DFT results

Q: What does r2SCAN give for ullmannite-type IrSbS?
A: The mean atomic volume is 18.7 Å3/atom.
Experimentally, IrSbS (Pca21) has a volume of 18.23 Å³/atom (diffraction).

Task: estimate the PET-OMAD-S (machine-learned potential) result for Zn substituting for Cd (site 2 of 7) in MgCd7S4Se4 [P1] (1 in 14).
Answer: substitution energy E_sub -0.20 eV

Task: estimate the PBEsol result for a Hf2Mn3Fe(10-10) slab [P63/mmc] (8.3-Å-thick slab).
Answer: density of electronic states g(E) within roughly 0.2 eV on either side of the Fermi level 1.219 states/eV per atom, spin polarization around the Fermi energy 5.79 % and maximum local spin moment 3.068 μ_B

Q: What does r2SCAN give for W5Al [C2/m]?
A: The theoretical VBM–CBM gap is 0.00 eV.

Q: What does PBEsol+DMFT give for aluminum replacing nickel (next to 1 Mn and 7 Zn) in MnNi3Zn2 [P-3m1] (1/18 substitution)?
A: The largest long-lived d-shell local moment in the paramagnetic state is 3.473 μ_B and the maximum instantaneous local moment of a d shell is 3.629 μ_B.

Q: What does optB88-vdW give for tin replacing bismuth in La5Cu2Bi [I4/mcm] (1/4 substitution) (remark: doubtful: it includes the strain energy of another functional's geometry)?
A: The substitution energy E_sub is 0.31 eV.

Task: estimate the r2SCAN result for CoIrPd6Zn8 [I4/mmm].
Answer: density of electronic states g(E) within roughly 0.4 eV on either side of the Fermi level 0.343 states/eV per atom

Q: What does PBEsol give for V3C [Pmmn]?
A: The density of electronic states g(E) within roughly 0.2 eV on either side of the Fermi level is 0.598 states/eV per atom, the isotropic shear modulus μ (Hill approximation) is 111.9 GPa, the Young's modulus (Voigt–Reuss–Hill average) is 287.5 GPa, the ν_H is 0.285, the isotropic aggregate V_P is 7.831 km s⁻¹ and the transverse acoustic velocity v_T in polycrystalline form is 4.296 km s⁻¹.

Q: What does PBEsol give for Ca2BiI [R-3m]?
A: The theoretical widest gap in the density of states around E_F is 0.911 eV and the theoretical energy gap between occupied and unoccupied states is 0.911 eV.

Q: What does r2SCAN+rVV10 give for tantalum replacing bismuth (site 1 of 3) in nevskite (bismuth monoselenide) (1/18 substitution) (remark: doubtful: it includes the strain energy of another functional's geometry)?
A: The substitution energy E_sub is 0.51 eV.

Task: estimate the r2SCAN+rVV10 result for a Mn2Hg5(100) slab [P4/mbm] (9.7-Å-thick slab).
Answer: density of electronic states g(E) within roughly 0.2 eV on either side of the Fermi level 0.412 states/eV per atom, spin polarization around the Fermi energy -18.86 % and maximum local spin moment 4.299 μ_B

Q: What does r2SCAN+D3(BJ) give for a 2D sheet of HfPtSe3Te [C2/m] (1-layer)?
A: The cleaving energy is 0.36 J/m².

Task: estimate the HSE06 result for RbTe [P-62m].
Answer: density ρ 3.647 g/cm^3, mean distance to the closest neighbouring atom 3.258 angstrom, lattice parameter along the a axis 10.05 angstrom, lattice parameter c 6.657 angstrom and mean nearest-neighbour distance of Te 2.790 angstrom

Task: estimate the PBEsol+DMFT result for Cu substituting for Si in CdSiP2 [I-42d] (1 in 10).
Answer: largest long-lived d-shell local moment in the paramagnetic state 0.011 μ_B and maximum instantaneous local moment of a d shell 0.329 μ_B

Q: What does PBEsol give for LaFeIrSi2 [I-4m2]?
A: The C33 is 195.1 GPa, the C44 is 101.8 GPa, the ν_H is 0.242, the isotropic aggregate V_P is 5.479 km s⁻¹, the transverse acoustic velocity v_T in polycrystalline form is 3.195 km s⁻¹ and the elastic Debye temperature θ_D is 413.8 K.

Q: What does r2SCAN give for selenium replacing sulfur in Bi2SO6 [C2/c] (1/4 substitution)?
A: The lattice parameter along the a axis is 14.26 angstrom, the unit-cell parameter b is 4.274 angstrom, the lattice parameter c is 8.221 angstrom, the average bond length at the dopant site (4 nearest neighbors) is 1.643 angstrom and the change in average atomic volume is 1.812 %.

Q: What does r2SCAN give for SrCu4Sn2 [I4/mcm]?
A: The mean atomic volume is 18.5 Å3/atom.

Task: estimate the MS0 result for a neutral O vacancy (site 2 of 3) in LiLa2ReO6 [P21/c] (40-atom cell, from the pure elements) (remark: doubtful: it includes the strain energy of another functional's geometry).
Answer: formation enthalpy 5.27 eV

Task: estimate the r2SCAN result for Cd substituting for Si in Pt2Si [I4/mmm] (1 in 8) (remark: doubtful: the cell's symmetry or starting geometry may have kept it from a lower structure).
Answer: density of electronic states g(E) within roughly 0.4 eV on either side of the Fermi level 0.347 states/eV per atom

Q: What does BEEF-vdW give for a 2D sheet of Bi4Sb2SeTe8 [Cm] (1-layer) (remark: doubtful)?
A: The valence band maximum below the vacuum level is 5.50 eV.

Q: What does PBEsol give for Rb2FeH4 [I4/mmm]?
A: The density of electronic states g(E) within roughly 0.4 eV on either side of the Fermi level is 0.761 states/eV per atom, the spin polarization around the Fermi energy is -97.05 % and the maximum local spin moment is 1.936 μ_B.

Q: What does HISS give for a MgGa2Al2(100) slab [I4/mmm] (4.1-Å-thick slab)?
A: The workfunction is 4.13 eV.

Q: What does PBEsol give for sodium replacing titanium (3-fold site) in α-titanium aluminium carbide 312 (1/24 substitution)?
A: The substitution energy E_sub is 5.04 eV.

Task: estimate the MGGAC result for an In2Te(0001) slab [P-3m1] (11.0-Å-thick slab).
Answer: density of electronic states g(E) within roughly 0.2 eV on either side of the Fermi level 0.391 states/eV per atom

Q: What does r2SCAN give for the (100) surface of HfSnSe2Te2 [C2/m] (18.6 Å film)?
A: The density of electronic states g(E) within roughly 0.2 eV on either side of the Fermi level is 0.364 states/eV per atom.

Task: estimate the r2SCAN result for a Ba2CaSeO6(110) slab [Fm-3m] (11.5-Å-thick slab).
Answer: EA 2.78 eV

Task: estimate the TM result for barium replacing lanthanum (next to 4 Ga and 10 La) in La8FeGa2 [P-1] (1/24 substitution) (remark: doubtful: it includes the strain energy of another functional's geometry).
Answer: substitution energy E_sub 0.53 eV

Task: estimate the optPBE-vdW result for a LaCoGe3(100) slab [I4mm] (8.6-Å-thick slab) (remark: doubtful: it includes the strain energy of another functional's geometry).
Answer: surface energy 1.04 J/m²

Task: estimate the r2SCAN result for Mg substituting for Cu in CuMoO4-III [P-1] (1 in 4) (remark: not the ground state).
Answer: substitution energy E_sub -4.90 eV

Task: estimate the r2SCAN+D3(BJ)-ATM result for a Li2MgTiO4(100) slab [I-4m2] (8.1-Å-thick slab).
Answer: valence band maximum below the vacuum level 6.04 eV

Q: What does r2SCAN give for strontium selenate [I41/a]?
A: The theoretical VBM–CBM gap is 4.43 eV.

Q: What does r2SCAN+D3(BJ)-ATM give for Y5HfN6 [C2/m]?
A: The formation energy is -2.05 eV per atom.